1. rock-salt SrS, nitrogen-on-sulfur substitution, on 1 of 16 sublattice sites: DFT-PBE (remark: doubtful) largest on-site spin moment 0.791 μB
2. Zr2SSe3 [Cm], neutral missing zirconium atom (next to 2 S and 4 Se), 36-atom supercell, referenced to the pure elements: DFT (LDA) (remark: doubtful: it includes the strain energy of another functional's geometry) defect formation enthalpy ΔHf 7.37 eV
3. Tl2O [R-3m]: r2SCAN+rVV10 lattice constant a 3.504 Å, unit-cell parameter c 38.27 Å, mass per unit volume 10.40 g cm⁻³, mean nearest-neighbor separation 2.524 Å, average layer-to-layer distance 6.378 Å; vs experiment: a = 3.516, c = 37.84 Å (diffraction), density = 10.45 g/cm³
4. NaAuO2 [C2/m]: MACE-MPA-0 (machine-learned potential) average volume per atom 14.3 Å³/atom
5. ReNbSi [P-62m], (10-10) surface, 11.8-Å-thick slab: DFT-r2SCAN DOS within ~0.2 eV of EF 0.434 states/eV per atom
6. PtAg3 [Pm-3m], (111) surface, 6.9-Å-thick slab: DFT-PBEsol mean nearest-neighbor separation 2.800 Å, distance between the top and bottom atomic planes of the slab 4.671 Å, minimum atomic pair distance r_min 2.761 Å
7. Zr2N [P42/mnm], (001) surface, 8.2-Å-thick slab: r2SCAN+rVV10 DOS within ~0.2 eV of EF 0.772 states/eV per atom
8. Sn2GeSiO8 [Cmm2], neutral missing oxygen atom (site 1 of 4), 24-atom supercell, referenced to the pure elements: SevenNet-0 (machine-learned potential) defect formation enthalpy ΔHf 3.93 eV
9. 4H-GaSe, 2D slab, layer count 4: PBE0@PBE calculated direct band gap 2.439 eV; vs experiment: GaSe (P63mc): band gap = 3.0 eV (film, 2 layers, 77 K, scanning tunnelling spectroscopy)
10. In4AsP3 [P-43m]: DFT-PBEsol calculated gap between the highest occupied and lowest unoccupied levels 0.120 eV
11. GdBi2O4I [P4/mmm], Y substituting for Gd, 1 in 4: DFT-PBEsol total spin magnetic moment of the cell 21 μB, largest on-site spin moment 6.776 μB
12. Be2Na2O3 [P21/c], (001) surface, 4.9-Å-thick slab: DFT-r2SCAN EA 1.36 eV